Computed values

crystal  symmetry  system  theory  remark  result  expt.
HfZrN  Cmmm  -  GGA-PBE  -  DOS within ~0.2 eV of E$_{F}$ 0.458 states/eV per atom  -
niobia (Nb$_{2}$O$_{5}$)  Pbam  -  r²SCAN  doubtful  harmonic mean of the directional hole effective masses 4.020 m_0  -
yttrium niobate (YNbO$_{4}$)  Cmmm  at 3 GPa  HSE06@PBE  -  theoretical VBM–CBM gap 4.33 eV  YNbO4 (C2/c) at ambient pressure: optical gap 4.3 eV (luminescence excitation spectrum)
delafossite AgTaN$_{2}$  -  -  r²SCAN  -  V/N 13.5 Å^3/atom  -
rubidium lead tribromide (RbPbBr$_{3}$)  Pm$\bar{3}$m  on the lattice of RbCdBr3  GGA-PBEsol  without LO-TO splitting  maximum zone-center phonon frequency (no LO-TO splitting) 204 cm⁻¹  -
CrPO$_{2}$S$_{2}$  Cmmm  -  MACE-MPA-0 (machine-learned potential)  doubtful: it relaxed to a cell whose proportions differ from the given one's by over 8%  K$_{0}$ 131 GPa  -
ScAlN$_{2}$  P$\bar{3}$m1  -  GGA-PBEsol  doubtful: it includes the strain energy of another functional's geometry  formation energy per atom -1.68 eV atom⁻¹  -
BFN (Ba$_{2}$FeNbO$_{6}$)  P4/mmm  +3.6% uniaxial strain along [001]  HSE03  not the ground state  magnetic moment 0.50 μB/atom  -
Fe$_{4}$Co$_{3}$Ni  Im$\bar{3}$m  -  PET-OMat-S (machine-learned potential)  -  G$_{VRH}$ 43.69 GPa; modulus of elasticity (Hill average) 120.6 GPa; C11 175.8 GPa; C12 163.2 GPa; C44 117.3 GPa  -
InGa$_{3}$P$_{4}$  R3m  -2.4% uniaxial strain along [1-100]  GFN1-xTB (tight binding)  -  total energy per atom referenced to zero strain 4.069 meV/atom; σ$_{uniaxial}$ (tensile > 0) -2.341 GPa  -
Ba$_{3}$SrTa$_{2}$O$_{9}$  P$\bar{3}$m1  -0.8% biaxial strain in the (11-20) plane  GGA-PBEsol  -  total energy per atom referenced to zero strain 1.104 meV/atom; mean in-plane stress σ$_{∥}$ (positive = tensile) -1.454 GPa  -
Ag2H6SeSO10  #1  -  rev-vdW-DF2  -  electron effective mass 0.59 m_0  -
SnSi$_{5}$C$_{6}$  Pm  -  PET-MAD-S 1.6 (machine-learned potential)  -  V/N 11.2 Å^3/atom  -
HfZrTi2Se8  Pmm2  +2% biaxial strain in the (001) plane  GGA-PBEsol  -  maximum first-shell Se–neighbour separation r$_{max}$ 2.681 Å; out-of-plane strain normal to (001) -1.185 %  -
Al$_{2}$AsSb  R3m  +2% biaxial strain in the (11-20) plane  GGA-PBE  -  theoretical E$_{g}$ (direct) 0.159 eV  -
BST50 (BaSrTi$_{2}$O$_{6}$)  P4/mmm  P4/mmm order with 67% unlike pairs  GGA-PBE  -  relative energy E$_{rel}$ (reference: Fm$\bar{3}$m ordering) -2.928 meV/atom  -
calcium digermanide (CaGe$_{2}$)  P$\bar{3}$m1  -  GGA-PBE  without LO-TO splitting  maximum zone-center phonon frequency (no LO-TO splitting) 222 cm⁻¹  -
V$_{3}$B$_{4}$  Immm  -1% biaxial strain in the (010) plane  r²SCAN  -  V/N 8.3 Å^3/atom  unstrained V3B4 (Immm): volume 8.52 Å³/atom (diffraction)
In$_{2}$GaAlSb$_{4}$  Pmm2  -  revTPSS  doubtful: the gap is so narrow that the bands may be inverted  electron effective mass 0.02 m_0  -
Li$_{3}$TaNb$_{2}$O$_{9}$  Cm  -  GGA-PBEsol  -  lowest optical phonon frequency at Γ (imaginary shown as negative) 29.37 cm⁻¹  -
AuCuO$_{4}$F$_{2}$  -  isolated sheet  HSE  -  theoretical E$_{g}$ (direct) 2.137 eV  -
KSrCO$_{3}$F  P$\bar{6}$m2  +4.5% uniaxial strain along [0001]  PBE+D3(BJ)-ATM  doubtful  harmonic mean of the directional hole effective masses 1.904 m_0  -
Li$_{2}$SnWO$_{6}$  P4/m  -  GGA-PBEsol  -  electron effective mass 0.39 m_0  -
In$_{5}$Sb$_{3}$As$_{2}$  I$\bar{4}$m2  -0.75% biaxial strain in the (001) plane  PET-OMat-S (machine-learned potential)  -  V/N 33.5 Å^3/atom  -
Hf$_{6}$CO  P312  -  MACE-MPA-0 (machine-learned potential)  -  V/N 17.7 Å^3/atom  -
VFeC  P3m1  -  GGA-PBEsol  -  V/N 9.8 Å^3/atom  -
TlInAsBr  Fmmm  -  GGA-PBE  -  mass per unit volume 6.348 g/cc; mean distance to the closest neighbouring atom 2.902 Å; lattice constant a 7.231 Å; lattice constant b 11.19 Å; c-axis length 12.26 Å; ⟨d⟩ from the Br site to its 2 NNs 2.825 Å  -
niobium dioxide (NbO$_{2}$)  -  isolated sheet, -1.6% uniaxial strain along a shortest lattice vector  GGA-PBE  doubtful: the cells may differ in a second way, such as a distortion that only some of them made, so their differences needn't come from the stated change  work function 6.98 eV  -
NbVC  P3m1  +1.5% biaxial strain in the (11-20) plane  GGA-PBEsol  -  DOS within ~0.2 eV of E$_{F}$ 0.571 states/eV per atom; total energy per atom referenced to zero strain 7.514 meV/atom; mean in-plane stress σ$_{∥}$ (positive = tensile) 6.612 GPa  -
NaLiAs2Se4  Cm  +2% uniaxial strain along [010], other dimensions held  GGA-PBEsol  -  electron effective mass 0.14 m_0  -
zinc-blende aluminum antimonide  -  -  PBE+D3  -  V/N 29.8 Å^3/atom  volume 28.86 Å³/atom (diffraction)
OsRuAs$_{4}$  P2/m  -0.75% uniaxial strain along [001]  GGA-PBE  without LO-TO splitting  maximum zone-center phonon frequency (no LO-TO splitting) 306 cm⁻¹  -